Computed values

When LuYCo4 [F-43m] (no spin) is calculated with PBE, the cell length a is 7.053 angstrom, the crystal density is 9.460 g cm⁻³ and the nearest-neighbor distance averaged over all atoms is 2.633 angstrom.
We ran PBEsol on ordered Si<sub>1.5</sub>Ge<sub>0.5</sub>C [P3m1, No. 156] (at a pressure of 8 GPa) and found that its cell length a is 2.976 angstrom, its cell parameter along the c axis is 9.609 angstrom, its crystal density is 4.076 g cm⁻³, its nearest-neighbor distance averaged over all atoms is 1.942 angstrom, its smallest first-neighbour distance of germanium is 2.437 angstrom and its longest Ge bond length in the first coordination shell is 2.749 angstrom.
When ordered Hf<sub>0.25</sub>Ti<sub>0.75</sub>Si [Pmmm, No. 47] ((001) biaxial strain, ε = +4.5%) is calculated with r2SCAN, the cell length a is 3.868 angstrom, the unit cell dimension b is 4.480 angstrom, the cell parameter along the c axis is 7.342 angstrom, the crystal density is 5.670 g cm⁻³, the nearest-neighbor distance averaged over all atoms is 2.649 angstrom and the smallest first-neighbour distance of hafnium is 2.713 angstrom.
When ZrNbN2 [I41/amd] (+1% biaxial strain in the (001) plane) is calculated with LDA, the cell length a is 4.490 angstrom, the cell parameter along the c axis is 8.839 angstrom, the crystal density is 7.909 g cm⁻³, the nearest-neighbor distance averaged over all atoms is 2.202 angstrom, the smallest first-neighbour distance of niobium is 2.194 angstrom and the longest Nb bond length in the first coordination shell is 2.245 angstrom.
When Ni<sub>4</sub>CoSi<sub>10</sub> [I4/m, No. 87] is calculated with r2SCAN, the cell length a is 8.453 angstrom, the cell parameter along the c axis is 5.359 angstrom, the crystal density is 4.984 g cm⁻³, the nearest-neighbor distance averaged over all atoms is 2.306 angstrom, the smallest first-neighbour distance of cobalt is 2.303 angstrom and the longest Co bond length in the first coordination shell is 2.303 angstrom.
We ran r²SCAN+D3(BJ) on ordered W<sub>0.25</sub>Mo<sub>0.75</sub>STe [Pm, No. 6] and found that its cell length a is 6.028 angstrom, its unit cell dimension b is 3.330 angstrom, its cell parameter along the c axis is 13.01 angstrom, its crystal density is 7.089 g cm⁻³, its nearest-neighbor distance averaged over all atoms is 2.525 angstrom and its β angle of the conventional unit cell is 95.27 °.
We ran PBEsol on ordered In<sub>0.5</sub>Ga<sub>0.5</sub>Te [I222, No. 23] and found that its cell length a is 6.829 angstrom, its unit cell dimension b is 8.106 angstrom, its cell parameter along the c axis is 8.150 angstrom, its crystal density is 6.474 g cm⁻³, its nearest-neighbor distance averaged over all atoms is 2.861 angstrom and its smallest first-neighbour distance of indium is 2.810 angstrom.
When hessite (Ag<sub>2</sub>Te) ((010) biaxial strain, ε = -0.8%) is calculated with r2SCAN, the cell length a is 7.931 angstrom, the unit cell dimension b is 4.541 angstrom, the cell parameter along the c axis is 8.980 angstrom, the crystal density is 8.303 g cm⁻³, the nearest-neighbor distance averaged over all atoms is 2.846 angstrom and the smallest first-neighbour distance of tellurium is 2.849 angstrom. In experiments on Ag2Te (monoclinic beta phase, P21/c), a = 8.162, b = 4.467, c = 8.973 Å (P21/c setting, on the paper's own axes). In experiments on unstrained Ag2Te (hessite, P21/c), the density is 8.5 g/cm³.
When W<sub>5</sub>Nb<sub>2</sub> [C2/m, No. 12] ((010) biaxial strain, ε = -1%) is calculated with PBEsol, the cell length a is 9.450 angstrom, the unit cell dimension b is 4.543 angstrom, the cell parameter along the c axis is 5.227 angstrom, the crystal density is 16.44 g cm⁻³, the nearest-neighbor distance averaged over all atoms is 2.719 angstrom and the smallest first-neighbour distance of niobium is 2.729 angstrom.
We ran PBE on AgCu11Al4 [P-4m2] and found that its cell length a is 3.689 angstrom, its cell parameter along the c axis is 15.28 angstrom, its crystal density is 7.302 g cm⁻³, its nearest-neighbor distance averaged over all atoms is 2.609 angstrom, its smallest first-neighbour distance of silver is 2.609 angstrom and its longest Ag bond length in the first coordination shell is 2.755 angstrom.
We ran PBEsol on FeNa<sub>2</sub>O<sub>3</sub> [Cmc2<sub>1</sub>, No. 36] ((001) biaxial strain, ε = +1%) and found that its cell length a is 10.32 angstrom, its unit cell dimension b is 6.548 angstrom, its cell parameter along the c axis is 5.005 angstrom, its crystal density is 2.941 g cm⁻³, its nearest-neighbor distance averaged over all atoms is 1.938 angstrom and its smallest first-neighbour distance of sodium is 2.321 angstrom.
When AlNi<sub>3</sub>Fe<sub>3</sub>Sb [Amm2, No. 38] is calculated with PBEsol, the cell length a is 4.120 angstrom, the unit cell dimension b is 5.122 angstrom, the cell parameter along the c axis is 9.098 angstrom, the crystal density is 8.517 g cm⁻³, the nearest-neighbor distance averaged over all atoms is 2.468 angstrom and the smallest first-neighbour distance of aluminum is 2.525 angstrom.